Simulation summary

Crystal  Symmetry  Functional  Bulk modulus [GPa]  experiment
Ca4In3Zn  No. 123  r2SCAN  38  -
AuGa3La2  No. 25  r2SCAN  72  -
In2TiZr  No. 123  r2SCAN  96  -
F4K2O2Te  No. 87  r2SCAN  18  -
CaGa3In  No. 31  r2SCAN  54  -
Ag2GeS2Se  No. 36  r2SCAN  55  -
AuYZn  No. 189  r2SCAN  95  -
AgBa3Zn3  No. 12  r2SCAN  23  -
Ag3NbS4  No. 215  r2SCAN+rVV10  27  -
CHfSnTi2  No. 123  r2SCAN  151  -
AuIn4Y5  No. 123  r2SCAN  66  -
CoNi3  No. 59  r2SCAN  222  -
AlInTe4Zn  No. 82  r2SCAN+rVV10  35  -
Li5O6Re  No. 12  r2SCAN  94  -
C3MoV2W  No. 8  r2SCAN  269  -
FeO7RuY2  No. 74  r2SCAN+U  190  -
Ge4In2Sr3  No. 12  r2SCAN  47  -
Ba4O10Sn3  No. 64  r2SCAN  90  -
VCr2Si6  C222  r2SCAN  203  -
HfInMg  No. 194  r2SCAN  87  -
Ga12NiPr2  No. 125  r2SCAN  79  -
NbNiPd2  No. 59  r2SCAN  215  -
CGa2Mn2Y2  No. 12  r2SCAN  85  -
Ag3BaGa  No. 42  r2SCAN  55  -
AgLa2MnSe5  No. 63  r2SCAN  66  -
CdI2-type palladium ditelluride  -  r2SCAN+rVV10  63  bulk modulus = 59 GPa (trigonal layered CdI2-type, powder, 300 K, high-pressure XRD)
Mg5PtRh4  No. 123  r2SCAN  130  -
Ir3O8Sr2  No. 12  r2SCAN  129  -
BY  No. 63  r2SCAN+rVV10  72  -
In3Mg2Rh2  No. 12  r2SCAN  82  -
Pd4Si4Zr3  No. 71  r2SCAN  174  -
Sb3Tb4  No. 220  r2SCAN+rVV10  74  -